Calculated properties

We ran DFT-r2SCAN on CuFeP [P4/nmm, No. 129] and found that its lowest optical-branch frequency at the BZ center (negative for an imaginary mode) is 66.89 cm^-1.
When ZnCd$_{2}$Mg$_{2}$Te$_{5}$ [R3m, No. 160] is calculated with PET-OMat-S+D3(BJ) (machine-learned potential), the atomic volume is 32.7 Å³ per atom.
When YLiBr$_{4}$ [C2/m, No. 12] is calculated with r2SCAN+D3(BJ) (remark: doubtful), the electron band mass is 1.06 mₑ.
We ran DFT-PBEsol on HfAuAl [P-6m2] and found that its Debye temperature from elastic wave velocities is 305.4 K.
When calcium hexafluoroplumbate(IV) [Fm$\bar{3}$m, No. 225] is calculated with DFT-r2SCAN, the atomic volume is 20.0 Å³ per atom.
We ran DFT-PBEsol on WMoNi$_{2}$Ge$_{4}$Si$_{4}$ [C222, No. 21] (in the Ti$_{2}$MoWGe$_{4}$Si$_{4}$ lattice) (remark: doubtful: the cells may differ in a second way, such as a distortion that only some of them made, so their differences needn't come from the stated change) and found that its lowest optical-branch frequency at the BZ center (negative for an imaginary mode) is -99.95 cm^-1.
When wurtz-kesterite CZSiS ((100)-plane biaxial strain: -1.2%) is calculated with DFT (LDA), the computed minimum direct energy gap is 1.571 eV. In the lab, unstrained Cu2ZnSiS4 (wurtz-stannite, Pmn21) shows a smallest direct gap of 3.32 eV (300 K).
When SiC [Cmmm] is calculated with HSE06+D3(BJ), the atomic volume is 14.1 Å³ per atom. Experimentally, SiC (R3m) has a volume of 10.33 Å³/atom (diffraction).
We ran DFT-HSE06 on MgCaBa [P4/nmm, No. 129] and found that its electronic density of states near the Fermi level (within about 0.2 eV) is 0.898 states/eV per atom, its Voigt–Reuss–Hill shear modulus is 6.79 GPa, its polycrystalline Young's modulus (Hill) is 17.69 GPa, its c$_{11}$ is 17.15 GPa, its c$_{12}$ is 13.42 GPa and its c$_{13}$ is 13.21 GPa.
When chalcopyrite zinc silicon nitride ((001)-plane biaxial strain: +1.2%) is calculated with DFT-r2SCAN, the strain energy is 2.528 meV/atom and the mean in-plane stress (negative in compression) is 3.323 GPa.
We ran DFT-r2SCAN on Al$_{2}$GaN$_{2}$P [Cm, No. 8] and found that its atomic volume is 13.4 Å³ per atom.
When Ca2HgGe [Fm-3m] is calculated with DFT-HSE06, the formation energy from the elements is -0.60 eV atom⁻¹.
When Al$_{2}$GaN$_{3}$ [Imm2, No. 44] is calculated with PET-OMAD-S (machine-learned potential), the Debye temperature from elastic wave velocities is 758.6 K.
We ran DFT (LDA) on InGaMgSe$_{2}$Te$_{2}$ [C2, No. 5] and found that its atomic volume is 28.4 Å³ per atom.
We ran PET-MAD-S 1.6 (machine-learned potential) on Zn$_{2}$HgCdSe$_{3}$Te [P1, No. 1] and found that its atomic volume is 27.2 Å³ per atom.
When Sn$_{2}$ZrSe$_{6}$ [R$\bar{3}$, No. 148] is calculated with rVV10, the electronic density of states near the Fermi level (within about 0.2 eV) is 0.344 states/eV per atom, the Voigt–Reuss–Hill shear modulus is 12.76 GPa, the polycrystalline Young's modulus (Hill) is 33.98 GPa, the c$_{11}$ is 77.76 GPa, the c$_{12}$ is 29.51 GPa and the c$_{13}$ is 22.35 GPa.
When Sc$_{2}$Te$_{2}$S [R$\bar{3}$m, No. 166] is calculated with r2SCAN+D3(BJ), the theoretical density is 4.845 g/cm^3, the average nearest-neighbor distance ⟨d$_{NN}$⟩ is 2.776 Å, the a-axis lattice constant is 3.911 Å, the lattice constant c is 29.27 Å and the mean distance between the scandium site and the 6 closest atoms is 2.781 Å.
We ran rev-vdW-DF2 on HfZrSe2Te2 [C2/m] and found that its computed E$_{gap}$ is 0.00 eV.
When NiCa$_{2}$P [Amm2, No. 38] is calculated with DFT-r2SCAN, the resistivity ρ at 300 K is 76.8 μΩ·cm.
We ran vdW-DF-cx on Ge4SSeTe2 [R3m] (remark: doubtful: it includes the strain energy of another functional's geometry) and found that its formation energy from the elements is -0.17 eV atom⁻¹.
We ran DFT-HSE06 on Ta$_{5}$TiC$_{6}$ [P$\bar{3}$m1, No. 164] (remark: doubtful: it includes the strain energy of another functional's geometry) and found that its formation energy from the elements is -0.81 eV atom⁻¹.
When Ca3CuAl3Ge2 [P-62m] is calculated with DFT-r2SCAN, the formation energy from the elements is -0.53 eV atom⁻¹.
When Bi4O7 [P-1] is calculated with r2SCAN+D3(BJ)-ATM, the atomic volume is 15.4 Å³ per atom. Measurements on it find a volume of 15.47 Å³/atom (diffraction).
When AgNaBeSiSe$_{4}$ [I$\bar{4}$, No. 82] is calculated with SCAN+rVV10, the electron band mass is 0.19 mₑ.